DFT results

1. GeSb6 (space group R-3m): r2SCAN+rVV10 volume 27 A^3/atom
2. yttrium indium oxide (Y6In2O) (space group Fm-3m): DFT-r2SCAN volume 25 A^3/atom
3. copper niobium molybdenum selenide (CuNbMo2Se6) (space group Cmc2_1): r2SCAN+rVV10 volume 20 A^3/atom
4. intermetallic Ni2ZrSn (space group Fm-3m): DFT-r2SCAN volume 15 A^3/atom [observed: volume 15.45 Å³/atom (diffraction)]
5. Ti3Al2O2N4 (space group R-3m): DFT-r2SCAN volume 10 A^3/atom
6. WIr8Tl (space group I4/mmm): DFT-r2SCAN volume 16 A^3/atom
7. herzenbergite (SnS): vdW-DF3-opt2 volume 24 A^3/atom [observed: volume 24.31 Å³/atom (diffraction)]
8. copper cobalt telluride (CuCoTe2) (space group P3m1): r2SCAN+rVV10 volume 21 A^3/atom